Simulation summary

Experimentally, TlGaTe2 (I4/mcm) has a band gap of 0.84 eV (thermal gap from electrical transport). HSE12s predicts that TlGaTe₂ (space group P3m1) has a computed electronic band gap of 0.33 eV.

Measurements on LaCuOS (ZrCuSiAs type, P4/nmm) find a band gap of 3.1 eV. DFT-LDA predicts that LaCuOS (space group Cmme) has a computed electronic band gap of 1.14 eV.

HSE06 hybrid DFT predicts that NbRhAu (space group I4mm) has a computed electronic band gap of 0.00 eV.

HISS gives IrIn₆ (space group P4/mmm) (-1.5% biaxial strain parallel to (110)) a computed electronic band gap of 0.00 eV.

HSE06 hybrid DFT gives Sc₂S₂Te (space group Immm) (+1.5% biaxial strain parallel to (100)) a computed electronic band gap of 1.53 eV.

HSE06 hybrid DFT predicts that Bi₂O₂Se (space group I4/mmm) (uniaxial strain ε = +0.5% along [100]) has a computed electronic band gap of 1.03 eV.

PBE0+SOC predicts that OsSi₄P₄ (space group P1) has a computed electronic band gap of 2.62 eV.

GGA-PBEsol predicts that SnSi5 (space group I-4m2) (+3% uniaxial strain along [001], other dimensions held) has a computed electronic band gap of 0.21 eV.